Computed values

We ran HSE03 on Cd3S2Te in I-4m2, No. 119 and found that its calculated direct band gap is 1.171 eV. We ran LDA on AgAlLa4Sn2 in C2/m, No. 12 and found that its mean density of states in a window of roughly ±0.2 eV centred on EF is 0.715 states/eV per atom. We ran GGA-PBEsol on AlBN2 in P3m1, No. 156 and found that its lowest zone-centre optic mode frequency (negative when imaginary) is 301.5 cm-1 and its mean high-frequency relative permittivity is 4.941. We ran HSE06@PBE on As2O7Si in P63/m, No. 176 (on the lattice of SiP2O7) and found that its calculated energy gap is 5.48 eV. When AsGa2AlN4 in Pm is calculated with GGA-PBEsol, the density is 5.232 g/cc, the average nearest-neighbor distance ⟨dNN⟩ is 1.907 angstrom, the unit-cell parameter a is 5.334 angstrom, the unit cell dimension b is 3.129 angstrom, the unit-cell parameter c is 5.690 angstrom and the conventional unit cell angle β is 96.30 °. When SnTe4Zr in P-4m2, No. 115 is calculated with GGA-PBE (remark: doubtful: it includes the strain energy of another functional's geometry), the formation enthalpy is -0.31 eV atom⁻¹. We ran r2SCAN+rVV10 on Ga3O6Sc in P-3m1, No. 164 (remark: doubtful) and found that its hole effective mass (harmonic mean over directions) is 0.793 m₀. When C4Ta3W in C2/m, No. 12 (+1.5% biaxial strain in the (001) plane) is calculated with GGA-PBE, the unit-cell parameter a is 10.58 angstrom, the unit cell dimension b is 3.191 angstrom, the unit-cell parameter c is 5.413 angstrom, the density is 14.29 g/cc, the average nearest-neighbor distance ⟨dNN⟩ is 2.214 angstrom and the shortest C–neighbor distance in the first coordination shell is 2.208 angstrom. When InN6Sc5 in P4/mmm, No. 123 is calculated with PET-MAD-S 1.6 (machine-learned potential), the lowest zone-centre optic mode frequency (negative when imaginary) is 108.6 cm-1. We ran GGA-PBEsol on GaO2Rb in Fd-3m, No. 227 (-1% biaxial strain in the (001) plane) (remark: doubtful) and found that its out-of-plane strain ε⊥ for the (001) orientation is 1.694 %. Experimentally, GeMgN2 (Pna21) has a band gap of 4.28 eV (film, optical transmittance). We ran PBEsol+D3 on orthorhombic GeMgN2 in Pna21, No. 33 (-2.25% biaxial strain in the (001) plane, other dimensions held) and found that its calculated energy gap is 3.02 eV. We ran GGA-PBE on LuO3Y in R-3c, No. 167 and found that its lowest zone-centre optic mode frequency (negative when imaginary) is -187.6 cm-1.